When Ti2Ge3C5 [P3m1] (using the Ti2Si3C5 cell parameters) is calculated with HSE06, the computed smallest direct gap is 2.277 eV. When ordered Ba0.5Sr0.5Te [R3m] is calculated with LDA, the computed smallest direct gap is 2.025 eV. We ran DSH on Sr2Ga2Si2PN5 [P1] and found that its computed smallest direct gap is 3.930 eV. When scandium orthoaluminate [Pmn21] (using the GaAlO3 cell parameters) is calculated with DD-PBE0, the computed smallest direct gap is 6.691 eV. When Sc2InN3 [Immm] (+3% uniaxial strain along [100], other dimensions held) is calculated with AM05, the computed smallest direct gap is 1.569 eV. We ran HSEsol on AgLiCu2Br4 [I222] (using the KLiCu2Br4 cell parameters) and found that its computed smallest direct gap is 3.212 eV. We ran RS-DDH on AlB7N8 [P3m1] (biaxially strained by +1% in the (0001) plane) and found that its computed smallest direct gap is 6.724 eV. We ran HSE06 on Na2ScBiS4 [P2/m] and found that its computed smallest direct gap is 2.861 eV, its shear modulus (Hill average) is 31.23 GPa, its Young's modulus (Hill average) is 77.37 GPa, its Poisson's ratio (Hill average) is 0.239, its longitudinal speed of sound in a polycrystal is 4.755 km/s and its transverse speed of sound in a polycrystal is 2.786 km/s. We ran PBEsol0 on indium gallium zinc oxide [R3m] (-2% [0001] uniaxial strain) and found that its computed smallest direct gap is 3.704 eV. As measured, unstrained InGaZnO4 (R-3m) has a band gap of 3.5 eV (single crystal). We ran DD-RSH-CAM on POF [P21] and found that its computed smallest direct gap is 7.602 eV. We ran HSE06 on molybdenum dinitride [P63/mmc] (+0.8% [1-100] uniaxial strain) and found that its computed smallest direct gap is 1.565 eV. We ran HSE06 on CuBS2 [I-42d] (biaxially strained by +2.25% in the (100) plane) and found that its computed smallest direct gap is 2.956 eV. Measurements on unstrained CuBS2 (I-42d) find a band gap of 3.61 eV (powder, UV-Vis diffuse reflectance). We ran r2SCAN on Hg2GeTe4 [I-42m] and found that its computed smallest direct gap is 0.780 eV. In the lab, Hg2GeTe4 (I-4) shows a band gap of 0.4 eV (polycrystal, Goldsmid-Sharp estimate from the measured Seebeck maximum). We ran HSE06 on InGa3P3Sb [Pm] and found that its computed smallest direct gap is 0.561 eV. When Na2MgSiSe4 [I-42m] is calculated with LDA (VWN), the computed smallest direct gap is 2.233 eV. When Ag2MgGeTe4 [I-4] is calculated with HSE06, the computed smallest direct gap is 1.154 eV and the hole mass (harmonic mean over directions) is 0.264 m_e. When Cu2InGaO4 [Pnnm] is calculated with B1WC, the computed smallest direct gap is 1.994 eV. We ran HSE06 on ordered In0.625Al0.375As [R3m] (using the In5Al3P8 cell parameters) and found that its computed smallest direct gap is 1.528 eV. When ordered In0.75Al0.25As [I-42m] is calculated with r2SCAN, the computed smallest direct gap is 0.673 eV. We ran OFR2 on GeSb2Se4 [R-3m] (at p = 1.5 GPa) (remark: doubtful: the gap is so narrow that the bands may be crossed or inverted) and found that its computed smallest direct gap is 0.051 eV. We ran WC on SnS [Pnma] (-1.2% uniaxial strain along [001]) and found that its computed smallest direct gap is 0.636 eV. When unstrained SnS (alpha-SnS, orthorhombic Pnma) is measured, the smallest direct gap is 1.3 eV (single crystal, 300 K, spectroscopic ellipsometry). We ran DD-PBE0 on cotunnite-type calcium dihydride and found that its computed smallest direct gap is 5.410 eV. We ran GW (G0W0 from HSE06) on ScCa2BiO6 [R3] and found that its computed smallest direct gap is 4.855 eV. When Sr3Al2As3P [C2] (+2.4% [100] uniaxial strain) is calculated with r²SCANh, the computed smallest direct gap is 1.978 eV.